C12H8Eu2N4O14 (C2/c): theory against experiment

### Volume
| source | value | notes |
|---|---|---|
| r2SCAN+rVV10 | 11.17 Å³/atom | calculated |
| experiment | 11.65 Å³/atom | 293 K, diffraction |